Co2MoB4 [Immm] by DFT-PBEsol → density of states within about 0.2 eV of the Fermi level 0.264 states/eV per atom
TiZr2N3 [P2/m], Pb_Zr defect (site 3 of 3), on 1 of 8 sublattice sites by DFT-PBE → lattice constant a 5.584 Å, lattice constant b 3.215 Å, lattice constant c 7.858 Å, mean distance from the doped site to its 6 nearest neighbours 2.500 Å, change in volume per atom 3.316 %
ordered MoS1.5Te0.5, 2D sheet by PBE0@PBE (remark: doubtful) → electron affinity 2.85 eV
brucite-type CdH2O2, 2D sheet, 3 layers thick by DFT (LDA) → electron affinity 2.68 eV
GeBiSbSe4 [R3m], 2D sheet, 2 layers thick by r2SCAN+rVV10 (remark: doubtful) → work function 4.39 eV
SnCdTe3 [R3m], (11-20) surface plane, film thickness 6.5 Å by PET-OMat-S (machine-learned potential) → surface energy 0.18 J/m2
germanium diselenide [Fdd2] by SevenNet-l3i5 (machine-learned potential) → volume 34.1 Å³/atom
Ag3Pd [P-6m2] by DFT-PBE → density of states within about 0.2 eV of the Fermi level 0.355 states/eV per atom, mean Fermi velocity 8.730 10⁵ m/s
Al3Sc4N7 [R-3m] by PET-OMat-S (machine-learned potential) → bulk modulus 215 GPa
wurtzite zinc oxide, (10-10) surface plane, film thickness 5.6 Å by MACE-MPA-0 (machine-learned potential) → surface energy 0.81 J/m2
bcc iron by DFT-PBE → magnetic moment 2.17 μB/atom [experiment: saturation moment per atom 2.2 μB (bcc)]
Al2CS [R-3m], (11-20) surface plane, film thickness 6.4 Å by DFT-PBEsol → theoretical smallest direct gap 0.615 eV
ZrBeB [P-6m2], (11-20) surface plane, film thickness 5.1 Å by DFT-r2SCAN → mean distance to the nearest neighbour 2.071 Å, distance between the film's outermost nuclei 3.362 Å, shortest distance between two atoms 1.840 Å
potassium tetrafluorogallate [I-4m2] by DFT-PBEsol → hole mass (harmonic mean over directions) 3.721 m_e
Ni4MgS8 [R-3m], Zn_Ni defect (site 2 of 2), on 1 of 8 sublattice sites by SevenNet-l3i5 (machine-learned potential) → substitution energy -0.51 eV
tetragonal NaTaO3 [P4/mbm] by MACE-MPA-0 (machine-learned potential) → volume 12.3 Å³/atom [experiment: NaTaO3 (Pnma): volume 12.54 Å³/atom (diffraction)]
zirconium nitride, (10-10) surface slab, roughly 8 angstroms thick by DFT-PBEsol → lattice constant a 3.157 Å, lattice constant b 5.431 Å, mean distance to the nearest neighbour 2.221 Å, height between the outermost atoms 6.884 Å
Rb2Se3 [Cmc21], (110) surface, 18.7 Å film by HSE06@PBE → theoretical smallest direct gap 1.596 eV
GaScIn2O6 [R3] by optB88-vdW → formation energy -2.44 eV/atom
Ga2AlSb3 [Cm], neutral Sb vacancy (next to 2 Al and 2 Ga), 30-atom cell, from the pure elements by DFT-PBEsol (remark: doubtful) → formation energy 2.84 eV
ordered TiSi0.5Ge0.5 [P2/m], neutral Si_Ti defect, (001) biaxial strain ε = +1.5% (indexed on the ordered crystal's axes), 24 atoms per cell by DFT-PBEsol → density of states within about 0.4 eV of the Fermi level 0.610 states/eV per atom
PtTe [R-3m], 2D sheet, 3 layers thick by r2SCAN+D3(BJ) → theoretical band gap 0.00 eV [experiment: bulk PtTe (R-3m): band gap 0 eV (a metal, no gap)]
AlBN2 [P3m1], under -1% of biaxial strain in the (0001) plane by DFT-PBEsol → lattice constant a 2.823 Å, lattice constant c 4.682 Å
lithium phosphate [P-43n] by DFT-r2SCAN → theoretical widest gap near the Fermi level 6.319 eV, theoretical gap between filled and empty levels 6.319 eV [experiment: Li3PO4 (Pnma): optical gap 8.37 eV (single crystal, 78 K, optical absorption edge at K = 100 cm-1)]
Ta2PdS3Se3 [Cm], neutral Va_S defect (site 3 of 3), 27-atom host supercell by r2SCAN+D3(BJ) → density of states within about 0.4 eV of the Fermi level 0.169 states/eV per atom
GaSc [Pm-3m] by DFT (LDA) (remark: doubtful: it includes the strain energy of another functional's geometry) → formation energy -0.64 eV/atom
AgYF4 [R-3m], Pb_Y defect, on 1 of 4 sublattice sites by PW91 → net spin moment of the cell 1 μB, largest spin moment on one atom 0.188 μB
MgCaO4 [P21/c], (001) surface plane, film thickness 5.2 Å by DFT-PBEsol → surface energy 0.70 J/m2
MoTiN2 [P-6m2] by PET-OMAD-S (machine-learned potential) (remark: without LO-TO splitting) → highest zone-center phonon 607 cm-1
IrTiSi [Pnma], neutral Si_Ti defect, 24-atom host supercell by DFT-PBEsol → mean outward shift of the defect site's first shell of neighbours 0.007 Å, largest shift of a host atom 0.260 Å
wolframite InTaO4 [P2/c], (001) surface, 10.4 Å film by r2SCAN+rVV10 → ionization potential 7.05 eV
HfSeTe [P3m1], 2D sheet, 1-layer by optB88-vdW → density of states within about 0.2 eV of the Fermi level 0.190 states/eV per atom